Task: estimate the PET-OMat-S (machine-learned potential) result for HfCuSn (F4̄3m, no. 216).
Answer: V/N 19.8 Å3/atom

Task: estimate the MEAM (force field) result for CaF2-type platinum dialuminide (+2.4% uniaxial strain along [111]).
Answer: lowest zone-center optical phonon frequency (negative if imaginary) 306.4 cm^-1

Q: What does r²SCAN give for Ta₂WO₈ (Cm, no. 8)?
A: The V/N is 13.8 Å3/atom.

Task: estimate the LDA result for RhCuAl₂ (Pmmm, no. 47) (on the lattice of AgCuAl2).
Answer: calculated band gap 0.00 eV

Q: What does GGA-PBEsol give for Mg2SnGeN4 (Pmn21)?
A: The Debye characteristic temperature from elastic data is 545.3 K.

Q: What does r²SCAN give for GeC (R-3m) (+1.5% biaxial strain in the (10-10) plane)?
A: The E(ε) − E(0) is 7.025 meV per atom and the average of the two in-plane principal stresses (tension taken as positive) is 6.048 GPa.

Task: estimate the r²SCAN result for AuAl (Pm3̄m, no. 221) (on the lattice of PdAl).
Answer: near-Fermi-level density of states (DOS, window half-width ≈ 0.2 eV) 0.246 states/eV per atom and average v_F 12.04 10⁵ m/s

Q: What does HSE give for sodium carbide (NaC) (Immm, no. 71)?
A: The V/N is 17.8 Å3/atom.
In the lab, it shows a volume of 18.05 Å³/atom (diffraction).

Task: estimate the r²SCAN-L result for Cu2InGaO4 (C2/m) (remark: doubtful).
Answer: harmonic average of the effective mass of holes over crystal directions 3.082 mₑ

Q: What does HSE give for HfPt (P4/nmm, no. 129) (remark: without LO-TO splitting)?
A: The maximum zone-center phonon frequency (no LO-TO splitting) is 149 cm^-1.

Q: What does HSE12s give for HfNb2N (P4/nmm)?
A: The V/N is 15.0 Å3/atom.

Task: estimate the r²SCAN+D3(BJ) result for NaSr₂InI₂Br₄ (P1, no. 1).
Answer: lowest zone-center optical phonon frequency (negative if imaginary) 26.88 cm^-1, orientationally averaged electronic relative permittivity ε_r,∞ 3.313 and orientationally averaged refractive index in the long-wavelength limit 1.820

Task: estimate the r²SCAN result for SrCaPbSnO₆ (Pc, no. 7).
Answer: E_form -2.20 eV per atom

Q: What does HSE give for Sc₃WRu₄ (P4/mmm, no. 123)?
A: The near-Fermi-level density of states (DOS, window half-width ≈ 0.2 eV) is 0.309 states/eV per atom, the isotropic shear modulus μ (Hill approximation) is 93.05 GPa, the Hill Young's modulus E_H is 237.5 GPa, the stiffness matrix element C11 is 330.0 GPa, the stiffness matrix element C12 is 114.1 GPa and the stiffness matrix element C13 is 96.08 GPa.

Q: What does r²SCAN give for TlGaCl₃F₃ (P1, no. 1)?
A: The electron effective mass is 0.67 mₑ.

Q: What does AM05 give for SrRu₂S₄O₂ (C2, no. 5) (+2% biaxial strain in the (001) plane)?
A: The near-Fermi-level density of states (DOS, window half-width ≈ 0.2 eV) is 0.474 states/eV per atom.

Q: What does HSE give for 4H-tin disulfide (P6₃mc, no. 186)?
A: The calculated band gap is 1.75 eV.
In experiments on it, the band gap is 2.22 eV (4-layer polytype, optical absorption).

Q: What does PBEsol+SOC give for Rh₄Ni (Immm, no. 71)?
A: The near-Fermi-level density of states (DOS, window half-width ≈ 0.2 eV) is 1.539 states/eV per atom.

Task: estimate the r²SCAN result for calcium fluoride (CaF₂) (P6̄2m, no. 189).
Answer: static ε_r 12.0
When CaF2 (Fm-3m) is measured, the static permittivity is 6.76 (at 100 kHz).

Task: estimate the GGA-PBEsol result for Ti₂AgCu (P4mm, no. 99).
Answer: stiffness matrix element C13 117.5 GPa, stiffness matrix element C33 185.0 GPa, stiffness matrix element C44 92.80 GPa, isotropically averaged Drude plasma energy 4.021 eV, ω_p (basal plane) 4.284 eV and Drude plasma frequency for light polarized along c 3.434 eV

Task: estimate the N12-SX result for Be₄S₃O (P4̄3m, no. 215).
Answer: calculated E_g^dir 3.672 eV

Q: What does GGA-PBEsol give for LiNiBr₄ (I4̄, no. 82)?
A: The V/N is 28.6 Å3/atom.

Q: What does GGA-PBEsol give for Ga₃AlPAs₃ (Pmm2, no. 25) (+1.5% uniaxial strain along [010])?
A: The V/N is 22.2 Å3/atom.

Task: estimate the LDA result for ZnMoO4 (P21/c) (remark: doubtful: it includes the strain energy of another functional's geometry).
Answer: E_form -2.04 eV per atom
In the lab, ZnMoO4 (P-1) shows a formation enthalpy of -1139.7 kJ/mol.

Q: What does HSE06+D3 give for Sn₃S₂Se₄ (P3̄m1, no. 164)?
A: The V/N is 25.5 Å3/atom.

Task: estimate the r²SCAN+D3(BJ) result for InGaTe3 (Cmc21) (+3% uniaxial strain along [100]).
Answer: calculated E_g^dir 0.840 eV

Task: estimate the r²SCAN result for Ti₂N₂O (I4/mmm, no. 139) (remark: doubtful: two programs disagree under PBEsol).
Answer: average κ_L at 300 K 24.02 W/m-K, lattice thermal conductivity perpendicular to the c axis at 300 K 24.67 W/m-K and average lattice thermal conductivity of the isotopically pure crystal at 300 K 24.18 W/m-K

Task: estimate the MACE-MPA-0 (machine-learned potential) result for LaPdNiP₂ (I4̄m2, no. 119).
Answer: stiffness matrix element C44 58.58 GPa, Voigt-Reuss-Hill Poisson ratio ν_VRH 0.328, longitudinal wave velocity of the polycrystalline aggregate 5.196 km/s, polycrystalline shear wave velocity 2.631 km/s and Debye characteristic temperature from elastic data 344.7 K

Q: What does HSE give for Sn3Si2 (Imm2)?
A: The E_form is 0.15 eV per atom.

Q: What does r²SCAN give for ordered TiIn₀.₅Al₁.₅ (Cmmm, no. 65)?
A: The calculated band gap is 0.00 eV.

Q: What does r²SCAN give for Nb₂MoCo (P4/mmm, no. 123) (+2.4% uniaxial strain along [001])?
A: The near-Fermi-level density of states (DOS, window half-width ≈ 0.2 eV) is 0.623 states/eV per atom, the average v_F is 3.870 10⁵ m/s, the spin polarization P close to the Fermi level is 49.00 %, the largest single-site spin moment (m_max) is 1.621 Bohr magnetons, the E(ε) − E(0) is 7.107 meV per atom and the σ (uniaxial, tension positive) is 5.843 GPa.

Task: estimate the r²SCAN result for InGa₂Al₃As₄Sb₂ (Cm, no. 8) (-1.5% uniaxial strain along [100]).
Answer: E(ε) − E(0) 1.760 meV per atom and σ (uniaxial, tension positive) -1.454 GPa